PBE0 gives Sr3Ga3TaSi2O14 (P321) a high-frequency relative permittivity of 3.09. PBEsol gives rock-salt NbC (Fm-3m, no. 225) a volume per atom of 11 Å3/atom. Experimentally, it has a volume of 11.16 Å³/atom (diffraction). RPBE gives trirutile ZnSb2O6 a volume per atom of 12 Å3/atom. As measured, it has a volume of 11.19 Å³/atom (diffraction). vdW-DF-cx gives alpha-BeCl2 an E_f of -1.6 eV per atom. In the lab, BeCl2 (Ibam) shows a formation enthalpy of -494 kJ/mol, or -1.71 eV/atom (SiS2 type). RPBE gives YAG (Y3Al5O12) (Ia-3d) (remark: without LO-TO splitting) a top zone-centre optical mode of 814 1/cm. Measurements on Y3Al5O12 (Ia-3d) find a highest zone-centre phonon of 857 cm⁻¹ (garnet, powder, 300 K, Raman spectroscopy). optB88-vdW gives marcasite FeTe2 (Pnnm) a Fe spin moment of 0.00 μB. HSEsol gives Na3Sn2ClF6 (R-3c, no. 167) a computed E_gap of 4.1 eV. In the lab, it shows a band gap of 3.88 eV (UV-vis-NIR diffuse reflectance). r2SCAN0 predicts that sinoite (Si2ON2) has a G (polycrystalline average) of 107 GPa, a polycrystalline elastic modulus E of 257 GPa, an isotropic Poisson's ratio of 0.206, an elastic stiffness constant C11 of 346 GPa, an elastic stiffness constant C12 of 88.5 GPa and an elastic stiffness constant C13 of 57.5 GPa. As measured, Si2ON2 (Cmc21) has a shear modulus of 92 GPa (ceramic, hot-pressed), a Young's modulus of 216.5 GPa (polycrystal, 100% dense, ultrasonic pulse-echo overlap and resonance) and a Poisson's ratio of 0.2 (polycrystal, 100% dense, ultrasonic pulse-echo overlap and resonance). RPBE gives tetragonal CsAuI3 perovskite a computed E_gap of 0.9 eV. In the lab, CsAuI3 (I4/mmm) shows a band gap of 1.31 eV. HSE06 gives hcp Tm (P63/mmc) a cell parameter a of 3.551 Å and a unit-cell edge length c of 5.715 Å. Experimentally, Tm (P63/mmc) has a = 3.53, c = 5.57 Å (hcp (A3)). HSE06+D3 predicts that antifluorite Na2Se has a computed E_gap of 3.2 eV. revPBE+D3 gives beta-MnS (F-43m) (remark: D3 may have made this false; in its own antiferromagnetic order) a net magnetization of 0.0 Bohr magnetons per atom. SCAN predicts that InSb2S4Cl (C2/m, no. 12) has a volume per atom of 25 Å3/atom. In the lab, it shows a volume of 24.32 Å³/atom (293 K, diffraction). PBE0 gives AlB2-type HfB2 (P6/mmm) an E_f of -1.1 eV per atom. As measured, it has a formation enthalpy of -334.7 kJ/mol (hexagonal, 298 K). HSE06 gives HfAu3 (Pmmn) a volume per atom of 18 Å3/atom. BLYP gives Ca3Al2Si3O12 garnet a cell parameter a of 12.045 Å. Experiment gives it a = 11.851 Å (grossular, synthetic). BLYP predicts that alpha-P4S3 (Pnma) (remark: it relaxed far from the starting structure) has a cell parameter a of 17.532 Å, a b lattice parameter of 16.125 Å and a unit-cell edge length c of 23.232 Å. Measurements on it find a = 10.456, b = 9.548, c = 13.625 Å (diffraction, on the paper's own axes). r²SCAN gives CdI2-type CoBr2 a volume per atom of 26 Å3/atom. rev-vdW-DF2 predicts that Fe2B2O5 (P-1) has a computed E_gap of 0.2 eV. In experiments on it, the band gap is 3.6 eV (absorption edge from diffuse reflectance). revPBE gives full-Heusler Co2VGa a cell parameter a of 5.797 Å. Experimentally, it has a = 5.782 Å (diffraction). revPBE predicts that 2H-MoSe2 (P63/mmc) (remark: it relaxed far from the starting structure) has an ε(0) of 9. In the lab, it shows a static permittivity of 17.8 (2H, in the basal plane, infrared reflectivity). PET-MAD, Reuss's bound at 300 K, on a structure that the potential relaxed and DFT didn't predicts that crocoite (PbCrO4) has a K0 of 38 GPa. In the lab, it shows a bulk modulus of 57 GPa (powder, 295 K, X-ray diffraction in a diamond cell). LDA gives Ba2TiGe2O8 (Cmm2) (remark: of the electrons alone, at long wavelengths) an index of refraction of 1.89 and a double refraction of 0.0342. PBE+D3 predicts that the terbium manganese oxide TbMnO3 (Pnma, no. 62) has a volume per atom of 11 Å3/atom. In experiments on it, the volume is 11.49 Å³/atom (diffraction).